DFT results

SCAN+rVV10 run on TiIr2Au in P4/mmm finished: heat of formation = -0.59 eV per atom
SOGGA run on RbLuS2 in P63/mmc, on the lattice of RbScS2 finished: calculated band gap Eg = 1.76 eV [experiment: RbLuS2 (R-3m): band gap = 4.0 eV (doped, band edge in photoluminescence excitation)]
DFT (r2SCAN) run on MnCoZn4 in P4/mmm, -2% uniaxial strain along [100] finished: total magnetic moment per atom = 0.87 Bohr magnetons per atom
DFT (r2SCAN) run on HfAl5 in Cmmm, +2% uniaxial strain along [001] finished: D(E) averaged from about 0.2 eV below to about 0.2 eV above EF = 0.530 states/eV per atom, elastic strain energy = 1.840 meV atom⁻¹, uniaxial tensile stress (negative in compression) = 2.037 GPa
r2SCAN-L run on rhombohedral Al4C3 finished: calculated band gap Eg = 1.56 eV [experiment: band gap = 2.3 eV (single crystal, optical absorption)]
rev-vdW-DF2 run on Ba3SeTe2 in Immm finished: orientationally averaged effective hole mass (harmonic average) = 0.339 m_e, GH = 20.64 GPa, isotropic Young's modulus in the Voigt–Reuss–Hill (VRH) scheme = 51.44 GPa, Poisson's ratio νH in the Hill approximation = 0.246, aggregate compressional wave velocity VP = 3.502 km/s
DFT (r2SCAN) run on BaLa2Ag in P4mm finished: D(E) averaged from about 0.2 eV below to about 0.2 eV above EF = 1.289 states/eV per atom, mean Fermi speed = 2.705 10⁵ m/s, isotropically averaged Drude plasma energy = 3.182 eV, intraband plasma frequency ωp (E ∥ ab) = 3.143 eV, unscreened plasma frequency along c = 3.260 eV, direction-averaged resistivity scaling figure of merit (ρ0λ) = 18.26 10⁻¹⁶ Ω m²
DFT (PBEsol) run on Ta2WC2Si in I4mm finished: cell volume per atom = 13.2 Å³/atom